How well do first-principles methods describe TlFeS2 (C2/m)?

Volume. Calculations give 24.83 Å³/atom with GGA-PBE, 24.54 Å³/atom with r²SCAN and 23.4 Å³/atom with r2SCAN+rVV10. In the lab it is 23.69 Å³/atom (diffraction).